Computed values

Calculations on SrCaCu2Ga2 (P-3m1, No. 164) with WC yield an atomic volume of 21 Å³ per atom.

Calculations on SrZnO2 (R-3m, No. 166) (under 12 GPa) with DFT-PBEsol yield an atomic volume of 16 Å³ per atom. Experiment gives SrZnO2 (Pnma) at ambient pressure a volume of 13.90 Å³/atom (diffraction).

With DFT (r2SCAN), we obtain for NbNi4Al5 (P4/mmm, No. 123) an atomic volume of 13 Å³ per atom.

Calculations on TiSnPtSe6 (P3m1, No. 156) ((0001) in-plane biaxial strain of +3.6%) with HSE06+D3(BJ) yield an atomic volume of 22 Å³ per atom.

Calculations on VNi5 (P4/mmm, No. 123) with hybrid DFT (HSE06) (remark: doubtful) yield an atomic volume of 11 Å³ per atom.

With hybrid DFT (HSE06), we obtain for In4As2PSb (I-4, No. 82) an atomic volume of 29 Å³ per atom.

Calculations on Ti2CuAg3 (P-6m2) with PET-OMAD-S (machine-learned potential) yield an atomic volume of 16 Å³ per atom.

With hybrid DFT (HSE06), we obtain for ScAgGa (Imm2, No. 44) an atomic volume of 19 Å³ per atom.

With PET-OMAD-S (machine-learned potential), we obtain for WN2 (Fd-3m, No. 227) an atomic volume of 26 Å³ per atom. Experiment gives WN2 (R-3m) a volume of 13.18 Å³/atom (diffraction).

With DFT (r2SCAN), we obtain for Ca2PtSe (P4/mmm) an atomic volume of 26 Å³ per atom.

Calculations on CdSiP2 (I-42d) (+2.4% uniaxial strain along [110]) with PET-OMat-S (machine-learned potential) yield an atomic volume of 22 Å³ per atom.

Calculations on In3AlPSb3 (R3m) with hybrid DFT (HSE06) yield an atomic volume of 31 Å³ per atom.